Calculated properties

When SrZrMoO6 (P21212) is calculated with PBE, the atomic volume is 14.2 Å³ per atom.

Experimentally, CsGaS2 (C2/c) has a volume of 30.83 Å³/atom (diffraction). We ran r²SCAN on CsGaS₂-mC16 and found that its atomic volume is 31.6 Å³ per atom.

Measurements on Na2Mn2Si2O7 (P21/c) find a volume of 12.86 Å³/atom (diffraction). We ran PBEsol on Na₂Mn₂Si₂O₇ (No. 5) and found that its atomic volume is 13.2 Å³ per atom.

Experimentally, As2O3 (P21/c) has a volume of 16.34 Å³/atom (298 K, diffraction). When As₂O₃ (No. 42) is calculated with r2SCAN+D4, the atomic volume is 18.8 Å³ per atom.

As measured, KInSe2 (C2/c) has a volume of 31.17 Å³/atom (diffraction). When KInSe2 (I-42d) is calculated with r2SCANh, the atomic volume is 32.6 Å³ per atom.

In experiments on CsLi2BS3 (Pnma), the volume is 23.10 Å³/atom (diffraction). We ran r²SCAN on CsLi₂BS₃ (No. 62) and found that its atomic volume is 23.1 Å³ per atom.

When TiOF₂ (No. 152) is calculated with r²SCAN, the atomic volume is 13.8 Å³ per atom.

We ran HSE06 on Ag₅F₃ (No. 155) and found that its atomic volume is 19.5 Å³ per atom.

When TiSnS₃ (No. 62) is calculated with r2SCAN+rVV10, the atomic volume is 20.0 Å³ per atom.

We ran PBEsol on Ni₃Rh₅Pt (No. 44) and found that its atomic volume is 12.7 Å³ per atom.

When Y₂Pd₂In (No. 127) is calculated with PBE, the atomic volume is 22.4 Å³ per atom.

When LuFe₂Co₃ (No. 191) is calculated with r²SCAN, the atomic volume is 13.8 Å³ per atom.

We ran r²SCAN on Ta₃ReS₆ (No. 193) and found that its atomic volume is 17.2 Å³ per atom.

When Tl₂PdTe₂ (No. 55) is calculated with r2SCAN+rVV10, the atomic volume is 29.2 Å³ per atom.

We ran r2SCAN+U on NiTcO₃ (No. 148) and found that its atomic volume is 10.7 Å³ per atom.

When RbAcV2O6 (P4/mmm) is calculated with r2SCAN+U, the atomic volume is 15.7 Å³ per atom.

We ran PBE on chalcopyrite LiInTe₂ (No. 122) and found that its atomic volume is 34.1 Å³ per atom.

When U₄O₇ (No. 215) is calculated with r²SCAN, the atomic volume is 14.8 Å³ per atom.

We ran HSEsol on PbHgIn₂Se₄ (No. 97) and found that its atomic volume is 26.4 Å³ per atom.

When Cs₂MnPdCl₆ (No. 123) is calculated with r2SCAN+U+rVV10, the atomic volume is 25.6 Å³ per atom.

We ran r²SCAN on V3MnOs2Be2 (C2) and found that its atomic volume is 12.0 Å³ per atom.

We ran r2SCAN+U on CoTiF6 (R-3) and found that its atomic volume is 13.1 Å³ per atom.

In experiments on Rb5Au3O2 (Pbam), the volume is 29.92 Å³/atom (diffraction). We ran r2SCAN+rVV10 on Rb₅Au₃O₂ (No. 55) and found that its atomic volume is 28.9 Å³ per atom.

When Rh₂CuSi (No. 225) is calculated with r²SCAN, the atomic volume is 12.4 Å³ per atom.